Simulation summary

* Ba1 La2 O4 in Fd-3m: hybrid DFT (HSE06) lattice thermal conductivity along the most conductive direction at 300 K from the Boltzmann transport equation with HSE06 7.00 W/m-K
* Co4 La3 Si4 in Immm: DFT (r2SCAN) modulus of elasticity in shear 43 GPa, tensile modulus 112 GPa
* Br2 F2 Ge1 in C2/c: perturbation theory (r2SCAN) high-frequency dielectric constant used as input to AMSET 2.7
* In1 O6 Y3 in Ia-3: r2SCAN0 electronic part of the relative permittivity (ε<sub>el</sub>) 3.50, minimum optical phonon frequency at q = 0 109 cm-1, ω<sub>max</sub>(Γ) with LO–TO splitting 636 cm-1
* SrPd2Al in Pmmn: G0W0@r2SCAN τ<sub>e</sub> at 2 eV (G₀W₀) 6.2 fs, G0W0 electron inelastic mean free path at 2 eV 3.6 nm, G0W0 electron inelastic mean free path at 5 eV 0.7 nm, quasihole lifetime at 2 eV from one-shot GW 12.0 fs, inelastic scattering length of holes at 2 eV in the G0W0 approximation 1.9 nm
* O9 Pr1 Ta3 in P2<sub>1</sub>/m: hybrid DFT (HSE06) (remark: 4f levels left out) calculated direct gap E<sub>g</sub>^dir 4.92 eV
* Al1 Sn2 Zr5(111) in I4/mcm: DFT (r2SCAN) work function 3.87 eV
* Mg3HgSe4 in P-43m: hybrid DFT (HSE06) calculated direct gap E<sub>g</sub>^dir 2.33 eV
* Ho2 O7 Ti2 in Fd-3m: DFT (r2SCAN) modulus of elasticity in shear 114 GPa, tensile modulus 289 GPa
* ordered In<sub>0.75</sub>Al<sub>0.25</sub>P in P-43m: DFT (r2SCAN) ε<sub>∞</sub> (r2SCAN) 8.91
* La3YSc4O12 in Pm: Boltzmann equation in r2SCAN off-diagonal fraction κ<sub>OD</sub>/κ<sub>L</sub> at 300 K (BTE, r2SCAN) 13.55 %, max/min LTC anisotropy at 300 K (DFT-r2SCAN + BTE) 1.18, lowest directional κ<sub>L</sub> at 300 K (r2SCAN, phonon BTE) 3.54 W/m-K, average relative linewidth ⟨Γ/ω⟩ at 300 K from the r2SCAN phonon Boltzmann equation 2.87 %, lattice thermal conductivity (κ<sub>xx</sub> + κ<sub>yy</sub> + κ<sub>zz</sub>)/3 at 300 K in r2SCAN 3.87 W/m-K
* α-quartz-type GaAsO4 in P3121, (01-12) surface: DFT (r2SCAN) valence band maximum below the vacuum level 8.21 eV
* In2 O1 Y4 in P2<sub>1</sub>/m: hybrid DFT (HSE06) calculated band gap 0.00 eV
* As1 Be1 P1 Si1(102) in I2<sub>1</sub>2<sub>1</sub>2<sub>1</sub>: DFT (r2SCAN) surface formation energy 1.14 J m⁻²
* Bi5Fe2O12 in C2/m: r2SCAN+U (remark: the magnetic order is undecided) magnetic moment per atom 0.47 μ_B/atom
* Cu2 O4 Zn1 in I4<sub>1</sub>/amd: hybrid DFT (HSE06) lattice thermal conductivity along the most conductive direction at 300 K from the Boltzmann transport equation with HSE06 38.56 W/m-K
* ordered AgIn<sub>0.5</sub>Ga<sub>0.5</sub>S<sub>2</sub> in I-42m: hybrid DFT (HSE06) calculated direct gap E<sub>g</sub>^dir 1.54 eV, D<sub>calc</sub> 4.73 g cm⁻³, ΔE vs. competing phases 19 meV per atom
* Ba2 Bi1 O6 Pb1 in C2/m: DFT (r2SCAN) formation energy -1.96 eV per atom
* SrHgBr4 in I41/a: hybrid DFT (HSE06) calculated band gap 3.26 eV
* layered hexagonal MgMoN<sub>2</sub>: r2SCAN+rVV10 formation energy -1.13 eV per atom
* As2 Te1 Y3 in P-3m1: r2SCAN with the coupling to phonons electronic heat capacity coefficient γ<sub>el</sub> (r2SCAN functional) 3.81 mJ/(mol K²)
* Ge1 In1 Te3 in R-3, temperature: 300: r2SCAN+rVV10 lattice thermal conductivity along the most conductive direction at 300 K (BTE, r2SCAN) 2.30 W/m-K, average LTC at 300 K excluding isotope scattering, from r2SCAN Boltzmann transport calculations 1.79 W/m-K, 4-phonon to total scattering rate ratio for heat-carrying modes (phonon BTE, r2SCAN, 300 K) 6.0 %, mean free path above which phonons carry half of the heat at 300 K (Boltzmann transport, r²SCAN) 37.0 nm, κ<sub>lat</sub> along the a axis at 300 K from the phonon Boltzmann equation in r2SCAN 2.30 W/m-K, lattice thermal conductivity along the b axis at 300 K (BTE, r2SCAN) 2.30 W/m-K [expt.: thermal conductivity = 0.78 W/(m K) (polycrystal, 295 K, laser flash with Dulong-Petit heat capacity)]
* wurtzite GaP in P63mc: the Bethe-Salpeter equation for an X-ray absorption spectrum (on r2SCAN's bands) Bethe–Salpeter P 1s photoabsorption cross section at the lowest-energy peak 0.31 Mb
* Al1 Re1 in P4/nmm: DFT (r2SCAN) atomic volume 14.1 A^3/atom
* Ca3 K1 Pd8 in R3m: DFT (r2SCAN) minimum over directions of the phonon-limited resistivity ρ at 300 K (r2SCAN, with SOC correction if any) 21.07 μΩ-cm
* Ge1 Ni2 O4 in Fd-3m: r2SCAN+U thermal-conductivity-weighted median phonon mean free path Λ<sub>50</sub> at 300 K (Boltzmann transport, r2SCAN with Hubbard U) 183.3 nm, relative weight of four-phonon processes in the scattering of heat-conducting phonons at 300 K (r2SCAN+U Boltzmann transport) 2.9 %
* Ag2ZnSnS4 in I-4: hybrid DFT (HSE06) calculated direct gap E<sub>g</sub>^dir 1.69 eV, D<sub>calc</sub> 4.71 g cm⁻³, ΔE vs. competing phases -18 meV per atom [expt.: density = 4.822 g/cm³ (pirquitasite, X-ray density, natural mineral)]
* Fe1 Pd2 Pt5 in I4/mmm: DFT (r2SCAN) B<sub>0</sub> 232 GPa
* O1 Sc2 Se2 in C2/m: DFT (r2SCAN) formation energy -2.56 eV per atom
* Ni5Zn2Sb in Cmmm: DFT (r2SCAN) atomic volume 12.3 A^3/atom
* Al1 N1 Sc3(100) in Pm-3m: DFT (r2SCAN) surface formation energy 1.52 J m⁻²
* Al2 Cu3 Sc1 in P6<sub>3</sub>/mmc: DFT (r2SCAN) D<sub>calc</sub> 5.53 g cm⁻³, ΔE vs. competing phases 36 meV per atom, cohesive energy of the solid 4.18 eV per atom, D(E<sub>F</sub>) 0.26 per eV per atom